cubic perovskite PbTiO3, started as Pmmm; PBE; V/N: 12 Å³/atom; vs observed: PbTiO3 (P4mm): volume = 12.68 Å³/atom (298 K, diffraction)
AlAs, +0.75% biaxial strain in the (001) plane; revPBE; theoretical minimum direct band gap: 1.964 eV; vs observed: unstrained AlAs (zincblende, F-43m): smallest direct gap = 2.95 eV (300 K)
Ga5P2As2Sb in R3m; LDA; heat of formation: -0.3 eV per atom
trigonal HfSSe in P3m1, no. 156; LDA; elastic constant C33: 56.54 GPa; elastic constant C44: 17.24 GPa
cubic Pb2CaMoO6 in Fm-3m, no. 225; HSE06@PBE; theoretical VBM–CBM gap: 3.5 eV
InFe2GaO6 in P-3m1, spins ferromagnetic; PBE+U; net magnetic moment μ: 1.0 Bohr magnetons per atom
monoclinic Ta3VO10 in Pm, no. 6; PBEsol (remark: doubtful: it includes the strain energy of another functional's geometry); heat of formation: -2.8 eV per atom
alpha-Al2O3 in R-3c; PBE (remark: without LO-TO splitting); highest phonon wavenumber at q = 0 (without LO–TO splitting): 718 cm⁻¹; vs observed: highest zone-centre phonon = 751 cm⁻¹ (corundum, ceramic, Raman backscattering)
SnPtSe4, sheet; SCAN; electron affinity: 4.7 eV
tetragonal MgNiH2 in P4/mmm, no. 123, +2% biaxial strain in the (001) plane; PBEsol; V/N: 9 Å³/atom
tetragonal PbGeC2 in P-4m2, no. 115, -1% uniaxial strain along [110]; PBE (remark: without LO-TO splitting); highest phonon wavenumber at q = 0 (without LO–TO splitting): 619 cm⁻¹
trigonal InY3Al2N6 in P3m1, no. 156; PBE; reciprocal of the direction-averaged inverse hole effective mass: 0.481 mₑ